DFT results

PBEsol+DMFT at 600 K with a fixed double counting, paramagnetic run on ZrCrCuSe4 (P4122), double counting: fixed, bands: pbesol, kelvin: 600 finished: paramagnet's gap by DMFT = 0.3 eV, lasting local moment by DMFT = 3.29 μB, largest instantaneous local moment along one axis by DMFT = 3.50 μB
r2SCAN run on CaRh5As3 (Cmcm), (001) surface finished: work function = 3.53 eV
r2SCAN run on TbAgSn (P63mc) finished: density = 8.97 g/cm³, energy above competing phases = -85 meV/atom, states at Fermi level = 0.12 per eV per atom
r2SCAN run on Fe7Al12 (P-1) finished: largest atomic moment = 2.40 μB, magnetisation = 0.00 T, size of the spin polarisation at Fermi level = 0.00 %, lead of parallel spins over the best other order = -6 meV per magnetic atom
r2SCAN run on Au17Ba2 (R-3m), spin-unpolarized finished: volume = 20.4 Å³/atom
r2SCAN run on Sc3As2 (Pnma) (remark: the magnetic order is undecided) finished: magnetic moment = 0.17 μB/atom
AFQMC on cohesion (with the RPA's size correction) run on potassium metaaluminate (KAlO2) (Fd-3m) finished: cohesive energy by AFQMC = 5.26 eV per atom, share of the cohesive energy that comes from correlation = 31 %
r2SCAN run on Co3MnSi4 (R3) finished: formation energy = -0.41 eV/atom
r2SCAN run on KRb2SbF6 (Fm-3m) finished: density = 3.60 g/cm³, energy above competing phases = 105 meV/atom, cohesive energy = 3.76 eV/atom
r2SCAN run on CaMn2Ge2 (I4/mmm) finished: bulk modulus = 67 GPa
PBEsol run on Rh3Zr2Hf (P-3m1), (10-13) face finished: surface energy = 1.77 J/m2
the RPA on the spins' coupling (on r²SCAN+U's orbitals) run on KMo2(P2O7)2 (P-1) (remark: too small to rank the orders) finished: lead of parallel spins by the RPA = -2 meV per magnetic atom
r²SCAN+U run on monoclinic ferric orthophosphate (P21/c) finished: density = 3.01 g/cm³, energy above competing phases = 11 meV/atom [measured: density 3.049 g/cm³ (γ, crystal structure)]
r2SCAN run on tricalcium dinitride (Ca3N2) (C2/m) finished: density = 2.88 g/cm³, energy above competing phases = 39 meV/atom, cohesive energy = 4.08 eV/atom [measured: Ca3N2 (hexagonal): density 2.62 g/cm³]
r2SCAN run on LiSbTeO6 (P-31c) finished: shear modulus = 34 GPa, Young's modulus = 87 GPa
r2SCAN run on SnCu2Se2S (Cc), (001) face finished: surface energy = 0.30 J/m2
r2SCAN run on Mn3Co4Si (Im-3m) finished: magnetic moment = 1.63 μB/atom
r2SCAN run on Ba2ZnN2 (I4/mmm) finished: volume = 22.5 Å³/atom [measured: volume 22.51 Å³/atom (diffraction)]
r2SCAN run on Sn3AgZr5 (P63/mcm) finished: density = 7.80 g/cm³, energy above competing phases = 13 meV/atom, cohesive energy = 5.10 eV/atom, states at Fermi level = 0.69 per eV per atom
AFQMC on cohesion (against r²SCAN) run on CdLi4O3 (R-3m) finished: correction by AFQMC to the cohesive energy = -0.02 eV per atom
r²SCAN+U run on VAcO4 (P21/c) finished: formation energy = -3.25 eV/atom
r2SCAN run on Ca2BN2Cl (Pnma) finished: density = 2.52 g/cm³, energy above competing phases = -51 meV/atom, cohesive energy = 5.30 eV/atom [measured: Ca2BN2Cl (orthorhombic): density 2.5 g/cm³ (from X-ray cell)]
r2SCAN run on Ru3CoEu2Ge4 (P-4m2) finished: formation energy = -0.55 eV/atom
r2SCAN run on Ce6Mg23Si (Fm-3m) finished: bulk modulus = 39 GPa